Computed values

| Formula | Symmetry | System | Method | Remark | Average volume per atom [Å^3/atom] | expt. |
|---|---|---|---|---|---|---|
| MgZnO2 | Cm | -1% biaxial strain in the (010) plane | MACE-MPA-0 (machine-learned potential) | - | 12 | - |
| tetragonal Sr2TiN2Br2 | I4/mmm, #139 | at 20 GPa | DFT-PBE | - | 16 | - |
| In2Al3P2As3 | R3m | at 4 GPa | DFT-r2SCAN | - | 23 | - |
| wurtzite GaN | P63mc | +1.5% biaxial strain in the (0001) plane | PET-OMat-S (machine-learned potential) | - | 12 | unstrained GaN (P63mc): volume = 11.52 Å³/atom (diffraction) |
| Sb4S3Te3 | C2/m | - | MACE-MPA-0+D3(BJ) (machine-learned potential) | - | 29 | - |
| orthorhombic HfWSn2O8 | Pmmm, #47 | - | DFT-PBE | - | 13 | - |
| cubic barium stannate | - | - | PW91 | - | 15 | volume = 13.87 Å³/atom (diffraction) |
| tetragonal Ba2TiTaO6 | P4/mmm, #123 | (100) plane strained biaxially by -2% | PET-OMat-S (machine-learned potential) | - | 13 | - |
| double perovskite strontium magnesium tungstate | I4/m, #87 | uniaxial [001] strain of -0.8% | PET-OMat-S (machine-learned potential) | - | 13 | - |
| InAlSb2 | Amm2 | - | PW91 | doubtful: it relaxed to a cell whose proportions differ from the given one's by over 8% | 27 | - |
| orthorhombic CaTiO3 (calcium titanate) | Amm2, #38 | - | DFT (LDA) | - | 11 | CaTiO3 (Pnma): volume = 11.17 Å³/atom (298 K, diffraction) |
| rhombohedral ZnCdHfGeO6 | R3, #146 | - | PET-OMat-S (machine-learned potential) | - | 11 | - |
| B1 cesium chloride | - | - | DFT-PBEsol | - | 41 | volume = 43.24 Å³/atom (diffraction) |
| monoclinic HfNb2C3 | C2/m, #12 | - | SevenNet-l3i5 (machine-learned potential) | - | 12 | - |
| CdZnSe2 | Pmc21 | - | DFT-PBE | - | 27 | - |
| orthorhombic CuInSn | Amm2, #38 | - | DFT-PBEsol | - | 20 | - |
| orthorhombic strontium hydride | - | (001) plane strained biaxially by -1.2% | SevenNet-0 (machine-learned potential) | - | 15 | unstrained SrH2 (Pnma): volume = 14.93 Å³/atom (293 K, diffraction) |
| CuGaW2O8 | C2/c | -2% biaxial strain in the (100) plane | DFT-r2SCAN | - | 11 | - |
| hexagonal In3ClBr2 | P-6m2, #187 | - | DFT-r2SCAN | - | 35 | - |
| monoclinic Zn2Hg2Se3Te | Pm, #6 | uniaxial [100] strain of -1.2% | PET-OMAD-S (machine-learned potential) | - | 27 | - |
| trigonal CoAu2InSb | P3m1, #156 | - | DFT-PBE | - | 21 | - |
| trigonal ordered Ga0.5Al0.5As | P3m1, #156 | (0001) plane strained biaxially by +1.2% | DFT-PBE | - | 24 | - |
| monoclinic Fe2Co2Ni | C2/m, #12 | - | DFT-PBE | - | 11 | - |
| rhombohedral Ge2Sc2Te5 | R3m, #160 | at 1 GPa | rev-vdW-DF2 | - | 28 | - |
| hexagonal PtNi | P-6m2, #187 | - | DFT (LDA) | - | 13 | - |
| cubic perovskite strontium zirconate | - | at 5 GPa | RPBE | - | 14 | SrZrO3 (Pnma) at ambient pressure: volume = 13.79 Å³/atom (diffraction) |
| orthorhombic ScGeSbTe4 | Cccm, #66 | - | SevenNet-0 (machine-learned potential) | - | 31 | - |
| cubic Cd2LiGe | F-43m, #216 | - | PET-MAD-S 1.6 (machine-learned potential) | - | 19 | - |
| tetragonal RbBr2Cl | P4/mmm, #123 | - | DFT-PBE | - | 45 | - |
| rhombohedral ordered Hf0.25Zr0.75O2 | R-3m, #166 | - | DFT-PBE | - | 11 | - |
| cubic GeSnO3 | Pm-3m, #221 | - | DFT-PBE | - | 13 | - |
| Gd2Sm7Co6 | R-3 | - | PBE+U | - | 23 | - |